- Ge7Si3 (space group Imm2): DFT (PBEsol) mean atomic volume 22 Å^3/atom
- BaN2 (space group C2/c), -1.2% uniaxial strain along [100]: PET-OMat-S (machine-learned potential) mean atomic volume 19 Å^3/atom; vs experiment: unstrained BaN2 (C2/c): volume 18.37 Å³/atom (295 K, diffraction)
- Hg4ZnSe5 (space group R3m), +2% uniaxial strain along [0001]: DFT (PBE) mean atomic volume 30 Å^3/atom
- AgCuO (space group Cmme): DFT (LDA) mean atomic volume 14 Å^3/atom
- LiRh (space group P-6m2), -2% biaxial strain in the (0001) plane: SevenNet-l3i5 (machine-learned potential) mean atomic volume 13 Å^3/atom
- Mo6RuNi (space group Pm-3), -4.5% uniaxial strain along [001]: PET-OMat-S (machine-learned potential) mean atomic volume 15 Å^3/atom
- Pt3P (space group I-4): DFT (PBE) mean atomic volume 16 Å^3/atom
- Mg2TiZrO6 (space group P4/mcc): DFT (PBEsol) mean atomic volume 11 Å^3/atom
- rock-salt barium selenide: DFT (PBE) mean atomic volume 37 Å^3/atom; vs experiment: volume 35.94 Å³/atom (diffraction)
- Pd3Nb2S8 (space group Pbam), -1.5% biaxial strain in the (001) plane: DFT (PBE) mean atomic volume 21 Å^3/atom
- HgZn2Te3 (space group P63mc): PBE+D3(BJ) mean atomic volume 30 Å^3/atom
- KLaSn2O6 (space group P4/mmm), +2.4% biaxial strain in the (001) plane: PET-OMat-S (machine-learned potential) mean atomic volume 14 Å^3/atom
- CrMoC2 (space group R-3m): PET-OMat-S (machine-learned potential) mean atomic volume 10 Å^3/atom
- Ge5Si11 (space group Pm): Tersoff (force field) mean atomic volume 21 Å^3/atom
- Rb2AgInCl6 double perovskite (space group Fm-3m): PET-OMAD-S (machine-learned potential) mean atomic volume 27 Å^3/atom
- Nb2ZrCN2 (space group I4/mmm): PET-OMat-S (machine-learned potential) mean atomic volume 12 Å^3/atom